DFT (r2SCAN) gives NaCrSi2O6 in C2/c a K$_0$ of 133 GPa. Experimentally, NaCrSi2O6 (C2/c) has a bulk modulus of 134 GPa (with a fitted pressure derivative of 2.0, by high-pressure x-ray diffraction, on a single crystal).